| Formula | Symmetry | Case | observed | Method | Remark | Result |
|---|---|---|---|---|---|---|
| Y3Fe4Si4 | I-42m | Ti substituting for Y, 1 in 9 | - | GGA-PBEsol | - | electronic DOS in a window of about ±0.4 eV centered on the Fermi energy 0.843 states/eV per atom |
| (001)-oriented LaRuIn4 surface | Pmma | slab thickness = 14.8 Å | - | GGA-PBEsol | - | γ_surf 1.0 J/m^2 |
| (001)-oriented Sr2SiO4 surface | Fddd | slab thickness = 6.4 Å | - | r²SCAN | - | calculated bandgap 4.0 eV |
| (10-10)-oriented Fe2Co2PtNi surface | P-3m1 | slab thickness = 14.0 Å | - | GGA-PBEsol | - | electron work function 4.5 eV |
| triclinic CuWO4 | P-1 | Fe substituting for Cu, 1 in 4 | undoped CuWO4 (triclinic, wolframite-related, P-1): band gap = 2.3 eV (300 K, optical absorption) | HISS | not the ground state; doubtful | calculated largest spacing between adjacent energy levels near the Fermi level 2.386 eV |
| Sc4TiSb5 | - | (001) film, about 14 Å thick ({100} on the underlying cubic axes) | - | r²SCAN | - | electron work function 4.2 eV |
| NaIn2BiI6 | R3 | V_In^{0} (site 1 of 2), cell size N_atoms = 30 | - | GGA-PBEsol | doubtful: the moment doesn't fit the electron count, so bands are partly filled on this k-mesh | total magnetic moment per cell 0.550 μ_B; maximum atom-resolved spin moment 0.101 μ_B |
| (010)-oriented Ca6Pd5Ag surface | Cmmm | slab thickness = 14.9 Å | - | r2SCAN+SOC | - | electron work function 2.8 eV |
| Ca2Pt3Zn | R-3m | V_Pt^{0}, cell size N_atoms = 24 | - | GGA-PBEsol | - | electronic DOS in a window of about ±0.4 eV centered on the Fermi energy 0.385 states/eV per atom |
| K2ZnTe2 | C2/c | V_Te^{0}, 30-atom supercell, elemental reference states | - | r2SCAN+D4+SOC | doubtful: it includes the strain energy of another functional's geometry | energy of formation 3.1 eV |
| Cu4Zn5 | I4/mmm | - | - | SevenNet-l3i5 (machine-learned potential) | doubtful: it relaxed to a cell whose proportions differ from the given one's by over 8% | elastic tensor component C44 24.76 GPa; Poisson's ratio from the Hill-averaged bulk and shear moduli 0.418; longitudinal sound velocity v_l (polycrystalline) 4.179 km s⁻¹; v_t (polycrystal) 1.570 km s⁻¹; Debye temperature derived from elastic moduli 224.7 K |
| (010)-oriented Cs2In2As2O surface | C2/m | slab thickness = 4.3 Å | - | HSE06 | - | mean nearest-neighbour distance 2.471 Å; vertical distance between the film's topmost and bottommost nuclei 4.084 Å; minimum atomic pair distance r_min 2.051 Å |